DFT results

Formula & Symmetry & Case & Method & Remark & Result & lab value \\
\hline
Co$_3$Ru$_2$PtSi$_3$ & Amm2, no. 38 & - & PET-OMat-S (machine-learned potential) & without LO-TO splitting & highest-frequency Γ mode without LO–TO splitting 455 cm-1 & - \\
cubic perovskite lithium tantalate & - & - & MACE-MPA-0+D3(BJ) (machine-learned potential) & - & average volume per atom 12 Å³ per atom & LiTaO3 (R3c): volume 10.57 Å³/atom (293 K, diffraction) \\
Ge$_3$Sb$_2$S$_3$Te$_3$ & Cm, no. 8 & +1.5% biaxial strain in the (100) plane, other dimensions held & DFT-PBEsol & - & calculated E$_g$ 0.2 eV & - \\
CoCu$_2$Al & Immm, no. 71 & +1.5% biaxial strain in the (001) plane & DFT-PBEsol & - & density of states N(E) averaged over approximately E$_F$ ± 0.2 eV 0.690 states/eV per atom; average band velocity magnitude at E$_F$ 3.381 10⁵ m/s; ΔE vs. the undeformed cell 5.542 meV/atom; avg. in-plane stress (+ = tension) 5.137 GPa & - \\
Cd$_5$S$_3$Se$_2$ & R3m, no. 160 & +2% biaxial strain in the (0001) plane & DFT-PBEsol & - & ΔE vs. the undeformed cell 5.995 meV/atom; avg. in-plane stress (+ = tension) 1.828 GPa & - \\
SnSSe & C2/m, no. 12 & -1% uniaxial strain along [010] & DFT (LDA) & - & ΔE vs. the undeformed cell 0.788 meV/atom; axial stress under uniaxial loading (tensile positive) -1.064 GPa & - \\
W$_3$Mo$_5$N$_8$ & P$\bar{3}$m1, no. 164 & -2% biaxial strain in the (0001) plane & DFT (r2SCAN) & - & a-axis lattice constant 2.793 angstrom; c 23.22 angstrom; theoretical density 12.10 g/cm3; avg. NN distance r$_{NN}$ 2.144 angstrom; shortest W–X distance (X in the first shell) 2.114 angstrom; largest W–ligand distance in the first coordination shell 2.205 angstrom & - \\
yttrium oxide (Y$_2$O$_3$) & R$\bar{3}$c, no. 167 & +1.5% biaxial strain in the (0001) plane & PET-OMAD-S (machine-learned potential) & - & ΔE vs. the undeformed cell 6.976 meV/atom; avg. in-plane stress (+ = tension) 4.928 GPa & - \\
Al$_2$PAs & R3m, no. 160 & +2.4% biaxial strain in the (0001) plane & WC & - & ΔE vs. the undeformed cell 12.77 meV/atom; avg. in-plane stress (+ = tension) 3.840 GPa & - \\
NiCoB$_2$ & I$\bar{4}$m2, no. 119 & - & PET-OMat-S (machine-learned potential) & - & average volume per atom 8 Å³ per atom & - \\
FeNiB2 & I-4m2 & -4.5% biaxial strain in the (110) plane & DFT-PBEsol & - & average volume per atom 7 Å³ per atom & - \\
CsCuO & Cmcm, no. 63 & - & GW (G0W0@PBE) & - & calculated direct band gap 1.558 eV & - \\
YTiO$_2$S & P4/mmm, no. 123 & - & MACE-MPA-0 (machine-learned potential) & - & average volume per atom 15 Å³ per atom & - \\
4H-zinc sulfide & - & - & r2SCAN+rVV10 & doubtful: it includes the strain energy of another functional's geometry & energy relative to the R3m (form 1) phase -0.070 meV/atom & - \\
Mo$_2$Se$_3$Te & P3m1, no. 156 & -1.2% biaxial strain in the (0001) plane & HSE06@PBE & - & calculated direct band gap 1.518 eV & Mo2Se3Te (alloy, P63/mmc): optical gap 1.42 eV (1 layer, photoluminescence peak) \\
Mn$_3$Pt & P$\bar{4}$m2, no. 115 & -2.25% biaxial strain in the (001) plane, other dimensions held & DFT-PBEsol & doubtful & ΔE vs. the undeformed cell 14.44 meV/atom & - \\